Computed values

crystal & space group & system & functional & result & observed \\
\hline
InAl2N3 & Cm & +3% biaxial strain in the (010) plane & PBEsol & volume 12.5 Å³ per atom & - \\
ReRh3 & P63/mmc & - & SevenNet-0 (machine-learned potential) & volume 14.4 Å³ per atom & - \\
Bi$_{2}$In$_{2}$Ni$_{3}$ & C2/m & +1.2% isotropic strain within the (010) plane & PBEsol & mean density of states in a window of roughly ±0.2 eV centred on E$_{F}$ 0.484 states/eV per atom; E$_{strained}$ − E$_{unstrained}$ 1.405 meV per atom; average in-plane stress (σ$_{xx}$ + σ$_{yy}$)/2 (tensile > 0) 1.013 GPa & - \\
α-TiNBr & Pmmn & +1.5% biaxial strain in the (001) plane & PBE+D3(BJ) & a 3.397 Å; cell parameter along the b axis 3.984 Å; length of lattice vector c 8.168 Å; volumetric mass density 4.259 g/cm^3; avg. NN distance r$_{NN}$ 2.211 Å; shortest Ti–X distance (X in the first shell) 2.012 Å & TiNBr (Pmmn): a = 3.349, b = 3.927 Å (quoted experiment, on the paper's own axes) \\
Lu2Si2O7 & C2/m & -1.2% uniaxial strain along [100] & PBEsol & E$_{strained}$ − E$_{unstrained}$ 1.310 meV per atom; tension-positive uniaxial stress -2.620 GPa & - \\
MoWO$_{6}$ & Cmm2 & under uniaxial strain of -3% in the [001] direction & PBE & E$_{strained}$ − E$_{unstrained}$ 2.779 meV per atom; tension-positive uniaxial stress -1.710 GPa & - \\
RbCsCl$_{2}$ & P4/mmm & -1% isotropic strain within the (001) plane & PBE & E$_{strained}$ − E$_{unstrained}$ 1.071 meV per atom; average in-plane stress (σ$_{xx}$ + σ$_{yy}$)/2 (tensile > 0) -0.406 GPa & - \\
TiSi$_{2}$O$_{6}$ & C222 & - & rev-vdW-DF2 & volume 15.8 Å³ per atom & - \\
ilmenite CdTiO3 & R-3 & - & LDA & electron effective mass m* 1.98 m0 & - \\
Zn$_{4}$CdO$_{5}$ & Cm & - & PBEsol & ΔH$_{f}$ -1.38 eV per atom & - \\
langasite-type Ba$_{3}$Ga$_{3}$Si$_{2}$NbO$_{14}$ & - & - & LDA & calculated E$_{g}$ (direct) 3.727 eV & - \\
W2MoSi6 & C222 & +0.5% biaxial strain in the (010) plane & PET-MAD-S 1.6 (machine-learned potential) & volume 13.4 Å³ per atom & - \\